Simulation summary

Crystal; Space group; System; lab value; Theory; Remark; Calculated VBM–CBM gap [eV]
Pt3Cu; #166; (10-10) face, 5.5 Å film; -; hybrid DFT (HSE06); -; 0.00
MgLaAgIn; #216; (110) face, 10.3 Å film; -; optB86b-vdW; -; 0.00
dicalcium silicate; #15; (010) face, 11.0 Å film; -; SG4; -; 3.79
SrPdP; #198; (001) face, 9.5 Å film; -; BLYP; -; 0.00
CaMg3; #194; (10-11) face, 7.9 Å film; -; HISS; -; 0.00
Ta4InSe4S4; #216; (001) face, 15.6 Å film; -; DFT (PBEsol); -; 0.00
Cs2AgCuCl6; I4/mmm; -; -; rSCAN; -; 0.00
pseudobrookite Sc2TiO5; -; (001) face, 10.0 Å film; -; PBEsol+DMFT; -; 4.79
Bi3SbGa2Te9; #8; -; -; HSE03; -; 0.45
PtPdIn; C2/m; (010) surface, 8.2 Å film; -; BLYP; -; 0.00
BaCuAs; #198; (001) face, 16.5 Å film; -; hybrid DFT (HSE06); -; 1.37
SnWMoSe6; Cm; -; -; HSE06+D3(BJ); -; 0.47
GaAl4PSb4; Imm2; (100) surface, 8.5 Å film; -; HISS; -; 1.69
Ag2Cu7; I4/mmm; -; -; hybrid DFT (HSE06); -; 0.00
ErZn; -; slab cut parallel to the (110) plane, about 7 Å thick, with La for the outermost Er; -; DFT (r2SCAN); -; 0.00
Mo4ReS8Se2; #8; nanosheet, 1 layer; -; DFT (LDA); -; 0.00
Rh2Ni3; -; slab cut parallel to the (0001) plane, about 10 Å thick ({111} on the underlying cubic axes), with Pt for the outermost Ni; -; HISS; -; 0.00
Y4AlSe2; #63; (010) face, 13.2 Å film; -; HISS; -; 0.00
Fe2CoNi3; #164; (11-20) face, 7.4 Å film; -; hybrid DFT (HSE06); -; 0.00
CaCuP2; -; (100) film, about 10 Å thick (on the ordered crystal's own axes), with La for the outermost Ca; -; TASK; -; 0.00
Sr2PtCd3Ga4; #115; -; -; DFT (PBEsol); -; 0.00
PuRu; Pm-3m; (110) surface, 7.0 Å film; -; WC; doubtful; 0.00
Sr5Nb4O15; P-3m1; -; Sr5Nb4O15 (P-3c1): band gap 4.04 eV (powder, diffuse reflectance onset); r2SCANh; -; 3.98
Sc3CoIn3Ge2; #189; -; -; hybrid DFT (HSE06); -; 0.00